Simulation summary

PBE run on HfN4Si2 [Pm] finished: mean atomic volume = 12.4 Å³/atom
SCAN run on CN2Nb3 [Pmmn], -3% biaxial strain in the (001) plane finished: mean atomic volume = 10.8 Å³/atom
PET-OMat-S (machine-learned potential) run on HfZn6Zr [I4mm] finished: mean atomic volume = 16.6 Å³/atom
r2SCAN run on Al2N5Sc3 [C2/m], -1.5% biaxial strain in the (100) plane finished: mean atomic volume = 10.0 Å³/atom
PBEsol run on Ba2O6TiZr [P4/mmm] finished: mean atomic volume = 13.7 Å³/atom
SCAN run on Al3AsSb2 [I-4m2] finished: mean atomic volume = 27.1 Å³/atom
PET-OMat-S (machine-learned potential) run on Ge3Si [P-3m1] finished: mean atomic volume = 22.9 Å³/atom
PET-OMat-S+D3(BJ) (machine-learned potential) run on Ga3AlIn2N6 [P31m] finished: mean atomic volume = 12.6 Å³/atom
MACE-MPA-0 (machine-learned potential) run on CoPdNi2Si8 [Cm], +1.6% biaxial strain in the (001) plane finished: mean atomic volume = 14.2 Å³/atom
PBE+D4 run on Zn5HgSe2Te4 [P3m1] finished: mean atomic volume = 27.6 Å³/atom
PBE+D3(BJ) run on CdO2Sn [P4mm] finished: mean atomic volume = 16.8 Å³/atom
PBE run on PbF2 [P41212] finished: mean atomic volume = 20.3 Å³/atom [expt.: PbF2 (Fm-3m): volume = 18.02 Å³/atom (diffraction)]
revPBE+D3(BJ) run on SnC3 [P-6m2] finished: mean atomic volume = 14.7 Å³/atom
MACE-MPA-0 (machine-learned potential) run on AuNi2Sn [Fm-3m] finished: mean atomic volume = 14.8 Å³/atom
PBE run on SSeZn2 [P3m1] finished: mean atomic volume = 21.8 Å³/atom
revPBE run on Mn3Zn [I4/mmm] finished: mean atomic volume = 13.4 Å³/atom